DFT results

Crystal	Space group	System	Theory	Remark	Result	measured
ordered Zr<sub>0.25</sub>Ti<sub>0.75</sub>Si	Pm	+2.4% biaxial strain in the (001) plane	DFT (PBEsol)	-	calculated E<sub>g</sub> 0.00 eV	-
BiSbSeTe<sub>2</sub>	Cm	-2% biaxial strain in the (001) plane	PET-MAD-S 1.6+D3(BJ) (machine-learned potential)	-	E<sub>strained</sub> − E<sub>unstrained</sub> 3.677 meV/atom; average of the two in-plane principal stresses (tension taken as positive) -0.942 GPa	-
aluminum scandium oxide (AlScO<sub>3</sub>)	P3m1	-	PBE+D3(BJ)	-	V/N 11.1 Å^3/atom	AlScO3 (Pnma): volume 9.30 Å³/atom (diffraction)
Ge<sub>4</sub>SSe<sub>2</sub>Te	Pm	+0.5% biaxial strain in the (001) plane	rev-vdW-DF2	-	distance from germanium to the furthest atom in its first coordination sphere 2.623 Å; strain component in the direction normal to (001) -0.226 %	-
Ba2ZnWO6	Fm-3m	-	GLLB-SC	-	calculated direct band gap 5.226 eV	-
ordered Sn<sub>0.125</sub>Si<sub>0.875</sub>	P-43m	+0.5% biaxial strain in the (001) plane	GFN1-xTB (tight binding)	-	lowest zone-centre optic mode frequency (negative when imaginary) 73.90 1/cm	-
yttrium platinum silicide (YPt<sub>2</sub>Si<sub>2</sub>)	I4/mmm	-	MS2	doubtful: it includes the strain energy of another functional's geometry	formation energy -0.96 eV per atom	-
cadmium magnesium zinc oxide (Cd<sub>3</sub>MgZn<sub>2</sub>O<sub>6</sub>)	P31m	-1% uniaxial strain along [11-20]	r2SCAN+D3(BJ)-ATM	-	V/N 13.8 Å^3/atom	-
VBrCl	Cm	at 1.5 GPa	PBE+D3(BJ)	-	magnetic moment 0.00 μB per atom	-
Hf3TiN2	Amm2	-1.2% uniaxial strain along [001]	DFT (PBEsol)	-	mean density of states in a window of roughly ±0.2 eV centred on E<sub>F</sub> 0.438 states/eV per atom; E<sub>strained</sub> − E<sub>unstrained</sub> 2.385 meV/atom; longitudinal stress in uniaxial tension (+) or compression (−) -4.231 GPa	-
WMo₂ReS₈	-	isolated sheet	GFN1-xTB (tight binding)	-	mean density of states in a window of roughly ±0.2 eV centred on E<sub>F</sub> 0.300 states/eV per atom	-
cubic tungsten(VI) oxide	-	-	HSE06 hybrid DFT	-	calculated E<sub>g</sub> 1.59 eV	WO3 (P21/c): band gap 2.7 eV (n-type)
BaNCTeCl	P2<sub>1</sub>/m	-2.4% biaxial strain in the (100) plane	DFT (PBE)	-	V/N 27.6 Å^3/atom	-
InAlPAs	Pmm2	+3% shear strain between [100] and [001]	PBEsol+D3(BJ)	-	hole effective mass (harmonic mean over directions) 0.199 m₀; E<sub>strained</sub> − E<sub>unstrained</sub> 3.059 meV/atom; shear stress σ<sub>s</sub> 1.398 GPa	-
titanium tin sulfide (TiSnS<sub>4</sub>)	-	freestanding sheet, +1% biaxial strain in its plane	DFT (PBE)	-	E<sub>strained</sub> − E<sub>unstrained</sub> 1.536 meV/atom; average in-plane stress (tensile positive) 0.778 N/m	-
copper dialuminide	I4/mmm	+1.2% biaxial strain in the (001) plane	EAM (force field)	-	E<sub>strained</sub> − E<sub>unstrained</sub> 2.101 meV/atom; average of the two in-plane principal stresses (tension taken as positive) 2.085 GPa	-